Task: estimate the HSE06 result for rutile manganous fluoride [No. 136] (on the r2SCAN+U structure).
Answer: computed energy gap 4.81 eV
When it is measured, the band gap is 9.0 eV (rutile).

Task: estimate the r²SCAN+rVV10 result for dipotassium sulfate [No. 62].
Answer: K0 39 GPa

Q: What does vdW-DF3-opt2, Reuss's bound, as under hydrostatic pressure give for O'3-NaNiO2 [C2/m]?
A: The K0 is 116 GPa.
In experiments on NaNiO2 (C2/m), the bulk modulus is 119.6 GPa (monoclinic Jahn-Teller distorted layered, 290 K, high-pressure neutron powder diffraction).

Task: estimate the HSE06+D3 result for NaCl-type yttrium monosulphide.
Answer: effective isotropic shear modulus μ 52.5 GPa, polycrystalline Young's modulus E 136 GPa, isotropic Poisson's ratio 0.297, C11 285 GPa, C12 25.2 GPa and C13 25.2 GPa
Experiment gives it a shear modulus of 48.88 GPa (NaCl type, polycrystal), a Young's modulus of 125.5 GPa (single crystal, isotropic average of ultrasonic single-crystal elastic constants), a Poisson's ratio of 0.284 (NaCl type, polycrystal), a C11 of 250 GPa and a C12 of 20 GPa.

Q: What does B3LYP give for B2 cobalt monoaluminide?
A: The formation energy per atom is -0.55 eV/atom.
In experiments on it, the formation enthalpy is -26.4 kcal/mol (298 K).

Task: estimate the PBEsol result for Pt2B [P63/mmc].
Answer: mean atomic volume 12.6 A^3/atom

Q: What does PBE+D3 give for tungsten tetrachloride oxide [No. 79] (remark: D3 may have made this false)?
A: The mean atomic volume is 23.7 A^3/atom.
Measurements on it find a volume of 23.94 Å³/atom (diffraction).

Q: What does r²SCANh give for perovskite potassium trifluorocobaltate(II) [No. 221] (remark: in its own antiferromagnetic order)?
A: The magnetization M is 0.00 μB per atom.

Q: What does LAK give for thallium bismuth disulfide [No. 166]?
A: The computed energy gap is 1.20 eV.
When it is measured, the band gap is 0.4 eV.

Task: estimate the PBE+D3 result for thallium arsenic selenide [No. 160].
Answer: C33 32.8 GPa, C44 7.8 GPa and C66 8.0 GPa
Experiment gives it a C33 of 37.2 GPa (acoustic velocity) and a C44 of 8.15 GPa (acoustic velocity).

Task: estimate the HSEsol result for triphylite (lithium iron(II) phosphate).
Answer: computed energy gap 3.96 eV

Task: estimate the rVV10 result for orthorhombic La-4310 [No. 64].
Answer: Ni spin magnetic moment ms 0.72 μB

Q: What does optB86b-vdW give for TmZn [Pm-3m]?
A: The a-axis lattice constant is 3.483 Å.
As measured, it has a = 3.514 Å (diffraction).

Q: What does CAM-B3LYP give for β-KBiSe₂ (on the r2SCAN+rVV10 structure)?
A: The computed energy gap is 4.08 eV.
Experimentally, it has a band gap of 1.09 eV (powder, diffuse reflectance).

Task: estimate the rev-vdW-DF2 result for antifluorite dipotassium monoxide.
Answer: computed energy gap 1.75 eV

Task: estimate the BLYP result for spinel-type dipotassium tetracyanozincate.
Answer: C33 23.4 GPa, C44 4.4 GPa and C66 4.4 GPa

Q: What does PBE0 give for ilmenite magnesium titanium trioxide (on the r2SCAN structure)?
A: The computed minimum direct band gap is 6.10 eV.
Measurements on it find a band gap of 3.7 eV (298 K).

Q: What does AM05 give for magnesium ferrite [No. 74] (remark: the same as without the splitting, since it is a metal in AM05)?
A: The highest phonon frequency as q → 0 including the nonanalytic term is 618 cm-1.

Q: What does vdW-DF-cx give for vacancy-ordered double perovskite Rb2SnBr6 [Fm-3m]?
A: The a-axis lattice constant is 10.644 Å.
Measurements on Rb2SnBr6 (Fm-3m) find a = 10.6 Å (J1_1 (K2PtCl6 type), diffraction).

Task: estimate the r²SCAN+D4 result for AuCu3-type TmPt₃.
Answer: mean atomic volume 16.5 A^3/atom
In the lab, TmPt3 (Pm-3m) shows a volume of 16.48 Å³/atom (diffraction).

Task: estimate the HSE06 with spin-orbit coupling result for Ag₂MoI₄O₁₄ [No. 15] (on the r2SCAN structure).
Answer: computed energy gap 3.14 eV

Task: estimate the RPBE result for CeRu₄P₁₂ [No. 204].
Answer: magnetization M 0.00 μB per atom

Task: estimate the PBE0 result for Cs2Ba3(P2O7)2 [P212121].
Answer: computed minimum direct band gap 7.27 eV

Task: estimate the r2SCAN result for lutetium monosilicide [No. 63].
Answer: formation energy per atom -0.85 eV/atom

Task: estimate the PBEsol result for β-gallium sesquioxide [No. 12].
Answer: mean atomic volume 10.6 A^3/atom
Experiment gives it a volume of 10.44 Å³/atom (273 K, diffraction).

Q: What does MS2 give for chromous fluoride [No. 14]?
A: The Cr spin magnetic moment ms is 3.02 μB.
Measurements on CrF2 (P21/c) find an ordered moment of 4 μB (distorted rutile, for Cr).

Task: estimate the HSE06+D3 result for γ-caesium lead triiodide [No. 62].
Answer: mean atomic volume 45.1 A^3/atom
When it is measured, the volume is 44.39 Å³/atom (293 K, diffraction).

Task: estimate the HISS result for ilmenite-type cobalt titanium trioxide (on the r2SCAN+U structure).
Answer: computed minimum direct band gap 4.74 eV

Task: estimate the LAK result for cubic calcium zirconium trioxide.
Answer: mean atomic volume 14.2 A^3/atom
Measurements on it find a volume of 12.99 Å³/atom (diffraction).

Q: What does r2SCAN give for zirconium triselenide [No. 11]?
A: The a-axis lattice constant is 5.481 Å, the b lattice parameter is 3.777 Å and the length of lattice vector c is 9.739 Å.
As measured, ZrSe3 (P21/m) has a = 5.415, b = 3.753, c = 9.473 Å (295 K, powder X-ray diffraction, on the paper's own axes).

Task: estimate the RPBE result for alpha-anhydrous cadmium sulfate.
Answer: a-axis lattice constant 6.602 Å, b lattice parameter 5.029 Å and length of lattice vector c 5.044 Å
In the lab, CdSO4 (Pmn21) shows a = 6.558, b = 4.698, c = 4.719 Å (diffraction, on the paper's own axes).

Task: estimate the optB88-vdW result for SrMn₂As₂ [No. 164].
Answer: a-axis lattice constant 4.213 Å and length of lattice vector c 7.233 Å
In experiments on it, a = 4.306, c = 7.315 Å (X-ray diffraction).